Calculated properties

Compound, Space group, Case, Functional, Volume [Å³/atom], measured
cubic BaTiO3, Pm-3m, -, PBEsol+U, 13, volume 12.86 Å³/atom (diffraction)
tetragonal ordered W0.5Mo0.5O3, "P4/mmm, #123", at 10 GPa, PBEsol, 13, -
cubic SrTiO3, Pm-3m, -, PBE, 12, volume 11.91 Å³/atom (diffraction)
orthorhombic MoTiW2Se8, "Pmm2, #25", -, rev-vdW-DF2, 21, -
monoclinic Ga2Ni3Sb2, "C2/m, #12", -1.5% uniaxial strain along [100], PET-OMat-S (machine-learned potential), 17, -
LaLuO3, P21/m, +2.4% biaxial strain in the (100) plane, PBEsol, 14, -
GdYPt2Sn2, R3m, -, PET-OMat-S (machine-learned potential), 25, -
trigonal Sn3S5Se, "P3m1, #156", -1.5% uniaxial strain along [0001], PBE+D3(BJ), 23, -